How well do first-principles methods describe Cs2SnBr6 (Fm-3m)?

Highest zone-center phonon (calculated without LO-TO splitting)
- calculated, PET-OMat-S (machine-learned potential): 195.6 cm⁻¹
- calculated, r2SCAN+SOC: 206.5 cm⁻¹
- calculated, DFT-PBE: 195.7 cm⁻¹
- calculated, rVV10: 191.8 cm⁻¹
- calculated, DFT-r2SCAN: 207.3 cm⁻¹
- calculated, DFT (LDA): 215.8 cm⁻¹
- calculated, PET-MAD-S 1.6 (machine-learned potential): 207 cm⁻¹
- expt.: 222 cm⁻¹ (298 K, nu3 (t1u) mode)

Lattice constant a
- calculated, DFT-PBE: 11.25 Å
- expt.: 10.79 Å (J1_1 (K2PtCl6 type), diffraction)
- expt.: 10.77 Å (K2PtCl6 type)

Bulk modulus
- calculated, DFT (LDA): 18.88 GPa
- calculated, PET-MAD-S 1.6 (machine-learned potential): 11.02 GPa
- calculated, DFT-PBE: 7.75 GPa
- expt.: 11 GPa (powder, synchrotron X-ray diffraction to 20 GPa)